Simulation summary

We ran DFT (PBEsol) on TiSiC₂ [#156] and found that its length of lattice vector a is 3.187 Å, its lattice parameter c is 15.85 Å, its crystal density is 3.572 g/cm^3, its mean distance to the closest neighbouring atom is 1.937 Å, its shortest Ti nearest-neighbour distance is 1.982 Å and its distance from Ti to its farthest first-shell neighbor is 2.070 Å.
When Sc₂S₃ [#12] (-0.5% strain applied along the [010] axis) is calculated with DFT (PBE), the E_strain is 0.196 meV per atom and the tension-positive uniaxial stress is -0.492 GPa.
We ran MACE-MPA-0 (machine-learned potential) on ordered Hf₀.₇₅Zr₀.₂₅N [#12] and found that its formation energy per atom is -1.81 eV/atom.
When ordered Hf₀.₂₅Ti₀.₇₅O₂ [#12] (biaxially strained by -1% in the (100) plane) is calculated with GFN1-xTB (tight binding), the cell volume per atom is 9.6 A^3/atom.
When MoCoSi₄ [#123] is calculated with DFT (PBE), the density of states within about 0.2 eV of the Fermi energy is 0.361 states/eV per atom.
We ran PBE+D3(BJ) on wurtzite GaSb [#186] (remark: doubtful: so small a gap may close between the k-points) and found that its computed bandgap is 0.05 eV. Experimentally, GaSb (P63mc) has a band gap of 0.84 eV (nanostructure, monochromated valence EELS onset).
We ran DFT (PBE) on wurtzite InAs [P63mc] and found that its Hill shear modulus is 24.27 GPa, its aggregate Young's modulus Y (VRH) is 62.39 GPa, its elastic stiffness constant C11 is 83.46 GPa, its elastic stiffness constant C12 is 35.63 GPa, its elastic stiffness constant C13 is 25.08 GPa and its elastic stiffness constant C33 is 97.55 GPa. When InAs (F-43m) is measured, the shear modulus is 28 GPa and the Young's modulus is 74 GPa.
When ordered AlP₀.₂As₀.₈ [#160] is calculated with PET-OMat-S (machine-learned potential), the lowest zone-center optical phonon frequency (negative if imaginary) is 53.03 cm^-1.